Simulation summary

Zr2SnO2Se4 [P-3m1, trigonal]; HSE06 hybrid DFT; calculated least direct gap: 1.81 eV
RbAuSe2 [P2/m]; r²SCAN+rVV10; density: 6.01 g/cm³; cohesive energy: 3.15 eV/atom
HfCo3Be2 [P6/mmm, hexagonal]; DFT (PBE); net magnetic moment: 0.21 μB/atom
cobalt ludwigite (Co3O2(BO3)); r²SCAN+U; largest atomic moment: 2.57 μB; magnetisation: 0.42 T; lead of parallel spins over the best other order: -19 meV per magnetic atom; vs measured: ordered moment 3.8 μB (for Co, the largest of four cobalt sites, at a low temperature, by neutron diffraction)